First-principles data

HISS predicts that cubic KLiO in F-43m (remark: doubtful) has a directional harmonic mean hole mass ⟨1/mh*⟩⁻¹ of 3.972 m0. MS-PBEl gives monoclinic LaY2CuO6 in Pm a cell volume per atom of 14 Å³/atom. hybrid DFT (HSE06) predicts that Na2ThPbSeS3 in Pm has a lowest optical phonon frequency at Γ (imaginary shown as negative) of 35.26 cm-1. DFT-PBEsol predicts that TiNi5 in Cmmm (-3% uniaxial strain along [001]) has a lowest optical phonon frequency at Γ (imaginary shown as negative) of 170.6 cm-1. DFT-PBEsol predicts that orthorhombic AgPtCuAl in Pmmm has an average DOS within approximately ±0.4 eV of the Fermi level of 0.355 states/eV per atom and a maximum zone-centre vibrational frequency of the computational cell of 273.4 cm-1. DFT (r2SCAN) predicts that Nb2VCu2 in Fmmm has an average DOS within approximately ±0.4 eV of the Fermi level of 0.635 states/eV per atom. DFT-PBEsol predicts that tetragonal Ir2NiGa in P4/mmm has a Debye temperature (elastic) of 339.3 K. PBE0-1/3+SOC predicts that monoclinic Pt2Ge2TeS in P21 (under an applied pressure of 20 GPa) has a cell volume per atom of 17 Å³/atom. DFT-PBEsol gives tetragonal Sn4PbSe5 in I4/m (under an applied pressure of 4 GPa) a lowest optical phonon frequency at Γ (imaginary shown as negative) of 43.74 cm-1. r²SCAN+D3(BJ) predicts that BiSbTe3 in Pmn21 (remark: without LO-TO splitting) has a highest phonon wavenumber at q = 0 (without LO–TO splitting) of 169 cm-1. In the lab, BiSbTe3 (alloy, R-3m) shows a highest zone-centre phonon of 155.5 cm⁻¹ (Raman). LAK predicts that Hf3As4 in I-43d (remark: doubtful: it includes the strain energy of another functional's geometry) has a heat of formation of -0.7 eV/atom. vdW-DF2 predicts that tetragonal RbMg4Sb3 in P4/mmm has a directional harmonic mean hole mass ⟨1/mh*⟩⁻¹ of 0.620 m0, a VRH shear modulus G of 8.87 GPa, a VRH-averaged elastic modulus E of 23.25 GPa, a C11 of 55.67 GPa and a C12 of 6.33 GPa. MACE-MPA-0 (machine-learned potential) predicts that perovskite gadolinium scandate (ε_[001] = -1%, uniaxial) has a cell volume per atom of 13 Å³/atom. Experiment gives unstrained GdScO3 (Pnma) a volume of 12.47 Å³/atom (diffraction). PET-MAD-S 1.6 (machine-learned potential) predicts that rhombohedral RaPdI6 in R-3m has a cell volume per atom of 39 Å³/atom. DFT (r2SCAN) gives calcium acetylide-II in C2/c a cell volume per atom of 16 Å³/atom. Experimentally, CaC2 (P-1) has a volume of 16.32 Å³/atom (diffraction). rSCAN gives trigonal Hf2SnSe6 in P-3m1 (ε_biax = +0.5% in the (0001) plane) a calculated minimum direct energy gap of 1.441 eV. MACE-MPA-0 (machine-learned potential) gives orthorhombic magnesium orthogermanate (Mg2GeO4) in Imma a cell volume per atom of 11 Å³/atom. Experiment gives Mg2GeO4 (Fd-3m) a volume of 10.01 Å³/atom (diffraction). PET-OMAD-S (machine-learned potential) gives tetragonal MgPbHg2S4 in I-42m a C44 of 6.75 GPa, a ν_VRH of 0.435, a polycrystalline P-wave velocity of 3.201 km/s, a vt (polycrystal) of 1.083 km/s and a Debye temperature (elastic) of 123.0 K. hybrid DFT (HSE06) gives TiP-type zirconium monoarsenide (under an applied pressure of 2.5 GPa) a cell volume per atom of 20 Å³/atom. Experimentally, ZrAs (P63/mmc) at ambient pressure has a volume of 20.16 Å³/atom (diffraction). DFT-PBEsol predicts that Ba4Zn in I4/m has an average DOS within approximately ±0.2 eV of the Fermi level of 1.240 states/eV per atom. DFT-PBEsol gives Mg2CdHg4Se7 in R3m (remark: without LO-TO splitting) a highest phonon wavenumber at q = 0 (without LO–TO splitting) of 293 cm-1. hybrid DFT (HSE06) predicts that monoclinic MnSbO2I in P21/m (remark: not the ground state) has a lowest optical phonon frequency at Γ (imaginary shown as negative) of 40.66 cm-1. DFT-PBEsol predicts that tetragonal Ba2ScAsS2O4 in I4/mmm has a directional harmonic mean hole mass ⟨1/mh*⟩⁻¹ of 0.633 m0 and a maximum zone-centre vibrational frequency of the computational cell of 534.9 cm-1. DFT-PBEsol predicts that rhombohedral Al4P2AsSb in R3m (under an applied pressure of 8 GPa) has a calculated bandgap energy of 0.0 eV. DFT (r2SCAN) gives tetragonal In2TeN in P4/mmm (remark: doubtful: the cell and its end members may not have kept one structure) an InTe–InN mixing energy (Fm-3m endmembers as reference) of 851.6 meV per atom. HISS+SOC predicts that MgHf2Ti in P4/mmm has a calculated bandgap energy of 0.0 eV. HSE06+BSE gives 8H-silicon carbide in P63mc (ε_[1-100] = -3%, uniaxial) a n_BSE(589 nm) of 2.715. Measurements on unstrained SiC (4H, P63mc) find a refractive index of 2.698 (at 498 nm). hybrid DFT (HSE06) gives rhombohedral NaYIn2Cl6 in R3 (with the lattice vectors of NaScIn2Cl6) a calculated bandgap energy of 4.5 eV. rVV10 predicts that trigonal ZrSb2O6F2 in P-3m1 has a directional harmonic mean hole mass ⟨1/mh*⟩⁻¹ of 2.655 m0, a VRH shear modulus G of 21.45 GPa, a VRH-averaged elastic modulus E of 55.49 GPa, a C11 of 149.7 GPa and a C12 of 90.62 GPa. HISS predicts that trigonal Si3C in P3m1 (under an applied pressure of 10 GPa) has an average DOS within approximately ±0.2 eV of the Fermi level of 0.160 states/eV per atom and an average vF of 5.515 10⁵ m/s. PET-MAD-S 1.6 (machine-learned potential) predicts that tetragonal Zr4HfRu in P4/mmm has a cell volume per atom of 21 Å³/atom. hybrid DFT (HSE06) predicts that Ti2Ir2Rh3Pt in Fmmm has a cell volume per atom of 14 Å³/atom.